[G₀W₀@r2SCAN] TiSn2O4 (P42/mbc): G0W0 onset of fast impact ionisation for electrons = 5.54 eV, calculated G0W0 quasiparticle gap used in the ionisation rate calculation = 2.41 eV, hole energy at the onset of rapid impact ionization from G₀W₀ = 6.0 eV, electron lifetime τ(E_c + 15 eV) from G_0W_0 = 0.70 fs [experiment: optical gap 1.5 eV (roughly, the onset of the photovoltage, at an unstated temperature, by surface photovoltage spectroscopy, on a powder)]
[G₀W₀@r2SCAN] laurionite-type Ba(OH)I: G0W0 onset of fast impact ionisation for electrons = 8.85 eV, calculated G0W0 quasiparticle gap used in the ionisation rate calculation = 6.35 eV, hole energy at the onset of rapid impact ionization from G₀W₀ = 10.5 eV, electron lifetime τ(E_c + 15 eV) from G_0W_0 = 0.85 fs
[G₀W₀@r2SCAN] Mg2Sn2As3P (C2): G0W0 onset of fast impact ionisation for electrons = 5.14 eV, calculated G0W0 quasiparticle gap used in the ionisation rate calculation = 1.62 eV, hole energy at the onset of rapid impact ionization from G₀W₀ = 3.6 eV, electron lifetime τ(E_c + 15 eV) from G_0W_0 = 0.46 fs
[G₀W₀@r2SCAN] Hf(CN2)2 (Pbcn): G0W0 onset of fast impact ionisation for electrons = 7.63 eV, calculated G0W0 quasiparticle gap used in the ionisation rate calculation = 4.60 eV, electron lifetime τ(E_c + 15 eV) from G_0W_0 = 1.26 fs
[G₀W₀@r2SCAN] CuAu-ordered InGaP2 (P-4m2): G0W0 onset of fast impact ionisation for electrons = 5.74 eV, calculated G0W0 quasiparticle gap used in the ionisation rate calculation = 1.83 eV, hole energy at the onset of rapid impact ionization from G₀W₀ = 5.0 eV, electron lifetime τ(E_c + 15 eV) from G_0W_0 = 0.50 fs [experiment: Ga0.5In0.5P (alloy, F-43m): band gap 1.9 eV (298 K, direct, random alloy (disordered Ga/In))]
[G₀W₀@r2SCAN] Ge: G0W0 onset of fast impact ionisation for electrons = 4.89 eV, calculated G0W0 quasiparticle gap used in the ionisation rate calculation = 0.71 eV, hole energy at the onset of rapid impact ionization from G₀W₀ = 4.7 eV, electron lifetime τ(E_c + 15 eV) from G_0W_0 = 0.51 fs
[G₀W₀@r2SCAN] Sr4AsI5 (C2/m): G0W0 onset of fast impact ionisation for electrons = 6.93 eV, calculated G0W0 quasiparticle gap used in the ionisation rate calculation = 3.56 eV, hole energy at the onset of rapid impact ionization from G₀W₀ = 8.6 eV, electron lifetime τ(E_c + 15 eV) from G_0W_0 = 0.62 fs
[G₀W₀@r2SCAN] LiCl (P63mc): G0W0 onset of fast impact ionisation for electrons = 13.07 eV, calculated G0W0 quasiparticle gap used in the ionisation rate calculation = 9.37 eV, hole energy at the onset of rapid impact ionization from G₀W₀ = 13.0 eV, electron lifetime τ(E_c + 15 eV) from G_0W_0 = 2.45 fs [experiment: LiCl (Fm-3m): band gap 9.4 eV]
[G₀W₀@r2SCAN] Li2TeCl6 (P-31m): G0W0 onset of fast impact ionisation for electrons = 5.54 eV, calculated G0W0 quasiparticle gap used in the ionisation rate calculation = 4.51 eV, hole energy at the onset of rapid impact ionization from G₀W₀ = 10.6 eV, electron lifetime τ(E_c + 15 eV) from G_0W_0 = 0.96 fs
[G₀W₀@r2SCAN] RbInBr4 (Pnna): G0W0 onset of fast impact ionisation for electrons = 10.94 eV, calculated G0W0 quasiparticle gap used in the ionisation rate calculation = 6.03 eV, hole energy at the onset of rapid impact ionization from G₀W₀ = 12.6 eV, electron lifetime τ(E_c + 15 eV) from G_0W_0 = 1.81 fs
[G₀W₀@r2SCAN] Janus SnSeS (P3m1): G0W0 onset of fast impact ionisation for electrons = 4.38 eV, calculated G0W0 quasiparticle gap used in the ionisation rate calculation = 1.82 eV, hole energy at the onset of rapid impact ionization from G₀W₀ = 2.8 eV, electron lifetime τ(E_c + 15 eV) from G_0W_0 = 0.60 fs [experiment: SnSeS (alloy, P-3m1): band gap 1.59 eV (nanostructure, diffuse reflectance)]
[G₀W₀@r2SCAN] NaAsTe2 (C2): G0W0 onset of fast impact ionisation for electrons = 3.42 eV, calculated G0W0 quasiparticle gap used in the ionisation rate calculation = 1.06 eV, hole energy at the onset of rapid impact ionization from G₀W₀ = 2.6 eV, electron lifetime τ(E_c + 15 eV) from G_0W_0 = 0.48 fs